Sn3SSe5 (space group Cm) | r2SCAN+D3(BJ) | cell volume per atom: 25.8 Å³ per atom
zincblende CdS (space group F-43m, No. 216) | DFT (PBE) | cell volume per atom: 26.1 Å³ per atom [measured: volume 24.81 Å³/atom (diffraction)]
Al4SiO8 (space group C2/m, No. 12) | MACE-MPA-0 (machine-learned potential) | cell volume per atom: 9.8 Å³ per atom
ZrSiO4 (space group I4_1/amd, No. 141) | DFT (LDA) | cell volume per atom: 10.7 Å³ per atom [measured: volume 10.90 Å³/atom (diffraction)]
CoWP (space group Pnma) | DFT (r2SCAN) | cell volume per atom: 12.0 Å³ per atom
zinc-blende GaBi (space group F-43m) | CHGNet 0.3.0 (machine-learned potential) | cell volume per atom: 33.2 Å³ per atom
CoPdGeSi (space group P2_1, No. 4) | DFT (PBEsol) | cell volume per atom: 13.0 Å³ per atom
WTiO4 (space group Cmmm) | PET-MAD-S 1.6 (machine-learned potential) | cell volume per atom: 10.8 Å³ per atom